| Compound | Space group | System | Method | Remark | Result | expt. |
|---|---|---|---|---|---|---|
| ZnHg4Se2Te3 | I-4m2 | keeping the CdHg4Se2Te3 lattice | LDA | - | theoretical Eg 0.00 eV | - |
| MgCdHgSe3 | P3m1 | - | WC | doubtful: it includes the strain energy of another functional's geometry | ΔEf -0.66 eV atom⁻¹ | - |
| CsKCa2Sb2 | P4mm | - | PET-OMAD-S+D3(BJ) (machine-learned potential) | - | stiffness matrix element C44 5.57 GPa; νH 0.310; vL (polycrystal) 3.104 km s⁻¹; isotropic aggregate VS 1.629 km s⁻¹; elastic Debye temperature θD 162.2 K | - |
| GeO2 (germanium oxide) | Pa-3 | - | rigid-ion Morse (force field) | - | average volume per atom 8.9 Å³ per atom | GeO2 (P42/mnm): volume 9.26 Å³/atom (diffraction) |
| Rb3SeO4F | P-43m | - | WC | doubtful | hole effective mass mh* harmonically averaged over directions 3.451 m_0 | - |
| SnMoS4 | Cm | biaxially strained by +4.5% in the (100) plane | r²SCAN+rVV10 | doubtful: this method may have relaxed the cell to another structure than the given one | average volume per atom 22.4 Å³ per atom | - |
| HgZn3Te4 | Pmm2 | - | Stillinger-Weber (force field) | - | G_Hill 18.81 GPa; polycrystalline Young's modulus (Hill) 50.18 GPa; νH 0.334; vL (polycrystal) 3.445 km s⁻¹; isotropic aggregate VS 1.720 km s⁻¹; elastic Debye temperature θD 185.7 K | - |
| Nb6CN2 | P312 | - | PBEsol | - | electronic density of states near the Fermi level (within about 0.2 eV) 0.337 states/eV per atom; G_Hill 142.5 GPa; polycrystalline Young's modulus (Hill) 363.9 GPa; stiffness matrix element C11 461.1 GPa; stiffness matrix element C12 167.9 GPa; stiffness matrix element C13 180.5 GPa | - |
| InAlBP3 | Cm | - | WC | - | average volume per atom 18.4 Å³ per atom | - |
| LaLu3S4F4 | Imm2 | - | vdW-DF-cx | - | average volume per atom 16.7 Å³ per atom | - |
| TiPtAuLi | I-4m2 | - | r2SCAN | - | theoretical Eg 0.00 eV | - |
| CsRb3Mg4Bi4 | I4mm | - | PBEsol | - | ΔEf -0.50 eV atom⁻¹ | - |
| ScHf3Zr2 | P-62m | - | PET-OMat-S (machine-learned potential) | - | incompressibility 94 GPa | - |
| stishovite (silicon dioxide) | P42/mnm | - | HSE06+BSE | - | n at 589 nm including e–h interaction 1.851 | refractive index 1.81 (stishovite, single value) |
| BaAg2SiSe2S2 | Fmm2 | - | AM05 | - | average volume per atom 24.1 Å³ per atom | - |
| TiIrCoAl | F-43m | under 4 GPa | PBEsol | without LO-TO splitting | highest optical phonon frequency at Γ 341 cm^-1 | - |
| Ba3SrAg4Se6 | Cm | - | HSE06 | - | lowest Γ-point phonon frequency excluding acoustic modes (imaginary reported as negative) 36.84 cm^-1 | - |
| wurtzite ZnS | P63mc | at 6 GPa | TASK | - | theoretical min. direct gap 4.224 eV | ZnS (2H, P63mc) at ambient pressure: band gap 3.91 eV (2 K, gap at Gamma) |
| RbCrF6 | R-3 | biaxially strained by -1.2% in the (0001) plane | r2SCAN | - | strain perpendicular to the (0001) plane 0.476 % | - |
| Cu3Au-type VIr3 | - | uniaxially strained by +3% along [001] | SevenNet-l3i5 (machine-learned potential) | - | average volume per atom 14.3 Å³ per atom | unstrained VIr3 (Pm-3m): volume 13.83 Å³/atom (diffraction) |
| MgB2GeN4 | I-42m | - | GLLB-SC | - | theoretical min. direct gap 5.525 eV | - |
| TiSi4C5 | Imm2 | - | r2SCAN | - | elastic Debye temperature θD 941.8 K | - |
| Pt3Ag2Cu | P-3m1 | uniaxially strained by -2% along [11-20] | r2SCAN | without LO-TO splitting | highest optical phonon frequency at Γ 236 cm^-1 | - |
| In4AlN5 | R3m | - | r2SCAN | without LO-TO splitting | highest optical phonon frequency at Γ 761 cm^-1 | - |